Calculated properties

Q: What does rev-vdW-DF2 give for 2H-molybdenum ditelluride [P63/mmc] (+4.5% (0001) biaxial strain, out-of-plane dimension fixed)?
A: The average distance from each atom to its closest neighbor is 2.767 angstrom, the distance from molybdenum to the closest atom in its first coordination shell is 2.767 angstrom and the longest Mo bond length in the first coordination shell is 2.767 angstrom.

Task: estimate the r2SCAN result for copper antimony ditelluride (CuSbTe2) [R-3m].
Answer: DOS within ~0.2 eV of E_F 0.317 states/eV per atom

Task: estimate the GLLB-SC result for zinc blende silver chloride ([110] axis strained uniaxially by +1%).
Answer: calculated E_gap 3.12 eV
In experiments on unstrained AgCl (Fm-3m), the band gap is 3.2 eV (298 K).

Q: What does SevenNet-0 (machine-learned potential) give for In3Ag5 [Pm]?
A: The mean atomic volume is 20.4 Å³/atom.

Task: estimate the PW91 result for BCT-zinc oxide (+1% (001) biaxial strain, out-of-plane dimension fixed).
Answer: total energy per atom referenced to zero strain 1.746 meV/atom and average in-plane stress (σ_xx + σ_yy)/2 (tensile > 0) 2.186 GPa

Task: estimate the PBEsol+D3(BJ)-ATM result for Al2PAs [P3m1] (+2.4% shear strain between [0001] and [1-100]).
Answer: directional harmonic mean hole mass ⟨1/m_h*⟩⁻¹ 0.357 m₀, total energy per atom referenced to zero strain 1.246 meV/atom and shearing stress 0.787 GPa

Q: What does PET-OMat-S (machine-learned potential) give for NaLaBiI [P4/mmm]?
A: The polycrystalline shear modulus in the Voigt-Reuss-Hill approximation is 16.01 GPa, the E_Hill is 40.89 GPa, the elastic stiffness constant C11 is 55.71 GPa, the elastic stiffness constant C12 is 31.47 GPa, the elastic stiffness constant C13 is 10.66 GPa and the elastic stiffness constant C33 is 60.07 GPa.

Q: What does SCAN give for Co2Ni2SiGe [Pm] (+1.5% [001] uniaxial strain, lateral dimensions fixed) (remark: doubtful)?
A: The DOS within ~0.4 eV of E_F is 0.711 states/eV per atom.

Task: estimate the BLYP result for NaMo6Se8 [R-3].
Answer: DOS within ~0.4 eV of E_F 0.551 states/eV per atom

Q: What does PBE+U give for AgPbFeF6 [P-31c]?
A: The largest local magnetic moment (spin contribution) is 4.420 μB.

Q: What does LDA give for a free-standing 2D crystal of CuGaAsCl (constrained to the CuScAsCl lattice)?
A: The average distance from each atom to its closest neighbor is 2.351 angstrom, the height difference Δz between the highest and lowest atoms is 3.722 angstrom and the average of the 7 shortest interatomic distances from the Ga site is 2.610 angstrom.

Q: What does PBEsol give for Al6N5P [Cm]?
A: The average first-shell bond length around the Al site is 1.960 angstrom.

Q: What does optB86b-vdW give for Co4GePt [P-6m2]?
A: The DOS within ~0.2 eV of E_F is 1.264 states/eV per atom, the spin polarization P close to the Fermi level is -56.65 % and the largest local magnetic moment (spin contribution) is 1.633 μB.

Task: estimate the PBE+D3(BJ) result for CdSnCu2S4 [C2].
Answer: DOS within ~0.4 eV of E_F 0.418 states/eV per atom

Q: What does PBE give for HgZnSe2 [P3m1] (-0.8% biaxial strain in the (0001) plane)?
A: The mean atomic volume is 26.7 Å³/atom.

Task: estimate the HSE06@PBE result for Sr2HfSnO6 [C2/m] (under 4 GPa pressure).
Answer: calculated E_gap 6.21 eV

Task: estimate the PBE result for Ta2WCo9 [P-3m1].
Answer: DOS within ~0.4 eV of E_F 0.982 states/eV per atom

Task: estimate the PBE result for niobium pentoxide (Nb2O5) [P2/m].
Answer: mean atomic volume 14.2 Å³/atom
As measured, Nb2O5 (C2/c) has a volume of 11.91 Å³/atom (diffraction).

Task: estimate the CHGNet 0.3.0 (machine-learned potential) result for MnRuO3 [R3c].
Answer: wavenumber of the lowest-lying optical phonon at the Brillouin zone centre (negative if imaginary) 81.59 cm-1

Q: What does HSE06 give for Cu2SiO4 [I-42m] (remark: not the ground state)?
A: The calculated E_gap is 2.77 eV.

Q: What does PBE+U give for Ba2SrV6O18 [C222]?
A: The net magnetic moment μ is 0.00 μ_B/atom.

Task: estimate the PBEsol result for CaPbCrNbO6 [F-43m].
Answer: largest local magnetic moment (spin contribution) 2.499 μB

Task: estimate the PBEsol result for CrFeCo4Ge2 [R-3m] (+2% biaxial strain in the (0001) plane, other dimensions held) (remark: doubtful).
Answer: total energy per atom referenced to zero strain 13.74 meV/atom

Q: What does PBEsol give for Mg2Cd4ZnSe7 [R3m] (+3% uniaxial strain along [0001])?
A: The lattice parameter a is 4.191 angstrom, the length of lattice vector c is 74.79 angstrom, the density ρ is 4.889 g/cm3, the average distance from each atom to its closest neighbor is 2.580 angstrom, the distance from zinc to the closest atom in its first coordination shell is 2.464 angstrom and the longest Zn bond length in the first coordination shell is 2.532 angstrom.

Q: What does PBEsol give for In3Cu3Sn2 [Pmm2]?
A: The density ρ is 7.850 g/cm3, the average distance from each atom to its closest neighbor is 2.673 angstrom, the lattice parameter a is 4.134 angstrom, the lattice parameter b is 6.376 angstrom, the length of lattice vector c is 6.199 angstrom and the average of the 12 shortest interatomic distances from the In site is 3.139 angstrom.

Task: estimate the PBE result for BaCaTi2O6 [P4/mmm].
Answer: calculated minimum direct band gap 1.993 eV

Q: What does PBE give for AlBN2 [P3m1] (-4.5% biaxial strain in the (0001) plane)?
A: The mean atomic volume is 7.7 Å³/atom.

Task: estimate the PBE result for Sn4C9Si3 [P3m1] (under 6 GPa pressure).
Answer: calculated E_gap 0.00 eV

Task: estimate the HSE06@PBE result for Pb3F5I [Cmc21].
Answer: calculated E_gap 3.90 eV

Task: estimate the PBEsol result for WMo5 [P2/m].
Answer: mean atomic volume 15.4 Å³/atom

Q: What does r2SCAN give for BaAl4 [I4/mmm] ((001)-plane biaxial strain: +3%)?
A: The mean atomic volume is 24.6 Å³/atom.

Q: What does PBE give for rock salt tin telluride?
A: The mean atomic volume is 32.7 Å³/atom.
As measured, SnTe (Fm-3m) has a volume of 31.55 Å³/atom (diffraction).